First-principles data

compound; space group; case; theory; remark; result; expt.
C8H7BrO2Ru; P-1, triclinic; P = 2 GPa; HSE06+D3(BJ); -; computed smallest direct gap 3.841 eV; -
RbLiSe; P4/nmm, tetragonal; under uniaxial strain of +2.4% in the [100] direction, other dimensions fixed; GGA-PBEsol; -; "lowest optical phonon at the zone centre (negative if imaginary) 65.57 cm⁻¹; mean electronic relative permittivity 4.190; long-wavelength refractive index (mean over directions) 2.047"; -
PbZrO3; P2_1/m, monoclinic; -; GGA-PBEsol; -; volume 13.7 Å³/atom; PbZrO3 (Pbam): volume = 14.27 Å³/atom (100 K, diffraction)
VRuFe2; P4/mmm, tetragonal; -; GGA-PBEsol; -; formation energy -0.08 eV/atom; -
MnCo3Pd2Ni2; P-4m2, tetragonal; -; PET-OMat-S (machine-learned potential); -; volume 12.4 Å³/atom; -
Sr3SiO; Pnma; -2.4% biaxial strain in the (001) plane; r²SCAN; -; volume 24.9 Å³/atom; unstrained Sr3SiO (Pnma): volume = 25.54 Å³/atom (diffraction)
PbCrF4; C2/m; -; GGA-PBEsol; -; volume 15.5 Å³/atom; -
CrS2; -; sheet; r²SCAN; not the ground state; work function 6.45 eV; -
TiAu4; I4/m; -2% biaxial strain in the (001) plane; r²SCAN+rVV10+SOC; -; "energy relative to the unstrained cell 3.978 meV/atom; mean in-plane stress, positive in tension -2.112 GPa"; -
Sr2ZrTaO6; Fm-3m; -; WC; -; density of states within about 0.2 eV of the Fermi level 0.193 states/eV per atom; -
CoMn2VO6; P1, triclinic; lattice fixed to that of CoMn2NbO6; GGA-PBEsol; -; computed band gap 0.00 eV; -
RePt3S8; C2/m, monoclinic; -; HSE; -; net magnetic moment 0.25 μB/atom; -
YScN2; C2/m, monoclinic; -3% [010] uniaxial strain; HSE; -; computed smallest direct gap 1.490 eV; -
MnCuS2; R-3m, rhombohedral; lattice fixed to that of MnPdS2; GGA-PBEsol; -; "density of states within about 0.2 eV of the Fermi level 0.433 states/eV per atom; mean Fermi velocity 3.135 10⁵ m/s; spin polarisation near the Fermi level -2.00 %; largest spin moment on one atom 2.015 μB; orbital moment of the most magnetic element 0.014 μB"; -
NaSrSbCl6; P312, trigonal; -; GGA-PBEsol; without LO-TO splitting; highest zone-center phonon frequency 240 cm-1; -
BiNiO3; R3c; -1% uniaxial strain along [0001]; r²SCAN; -; volume 11.2 Å³/atom; -
pyrochlore-type La2Zr2O7; -; (111)-plane biaxial strain: +2.4%, cell clamped out of plane; HSE; doubtful; hole mass (harmonic mean over directions) 1.361 m_e; -
TiRhCoPb; R3m, rhombohedral; lattice fixed to that of TiRhCoSn; GGA-PBEsol; -; "mean distance to the nearest neighbour 2.654 Å; mean distance from the Pb site to its 8 nearest neighbours 2.667 Å"; -
C18H8O4; P2_1/c, monoclinic; -; HSE06+D3; -; mean electron effective mass 1.93 m_e; -
HfTaTeSSe2; C2/m, monoclinic; -; r²SCAN+D3(BJ); -; volume 24.5 Å³/atom; -
C6H15N3O7; P2_1, monoclinic; P = 0.5 GPa; rVV10; -; volume 8.3 Å³/atom; C6H15N3O7 (P21) at ambient pressure: volume = 8.83 Å³/atom (293 K, diffraction)
MgCd2Te3; Cc, monoclinic; -; GGA-PBEsol; -; mean electron effective mass 0.10 m_e; -
ZrV2Te4; Cm, monoclinic; -; LDA; doubtful: it includes the strain energy of another functional's geometry; formation energy -0.42 eV/atom; -
FeRh2Ga3; P4/mmm; -; r²SCAN; -; volume 12.9 Å³/atom; -
MgZnHg2Te4; I-42m, tetragonal; +3% equibiaxial strain in (001); HSE; -; strain normal to the (001) plane -3.954 %; -
SrCa3O12; C2, monoclinic; -; SevenNet-l3i5 (machine-learned potential); -; bulk modulus 67 GPa; -
SmFe2C2; I4/mmm, tetragonal; -; GGA-PBEsol; -; lowest optical phonon at the zone centre (negative if imaginary) 107.0 cm⁻¹; -
Ta2Nb2SiC2; R3m, rhombohedral; +1.2% equibiaxial strain in (0001); r²SCAN; -; "lattice constant a 3.153 Å; lattice constant c 34.56 Å; density 10.04 g/cm³; mean distance to the nearest neighbour 2.268 Å; shortest distance from C to its first shell of neighbours 2.176 Å; longest distance from C to its first shell of neighbours 2.208 Å"; -
Na2TeF6; P-31c; -; LDA; -; volume 13.8 Å³/atom; -
Sr3Ag2Zn2P4; P-3m1, trigonal; -2.4% equibiaxial strain in (10-10); PET-OMat-S (machine-learned potential); -; volume 22.0 Å³/atom; -
Mo2NiCo; P4/mmm, tetragonal; lattice fixed to that of Mo2RhCo; GGA-PBEsol; -; computed band gap 0.00 eV; -
Pb2SnO4; I4/mmm, tetragonal; P = 3 GPa; vdW-DF-cx; doubtful; hole mass (harmonic mean over directions) 0.462 m_e; -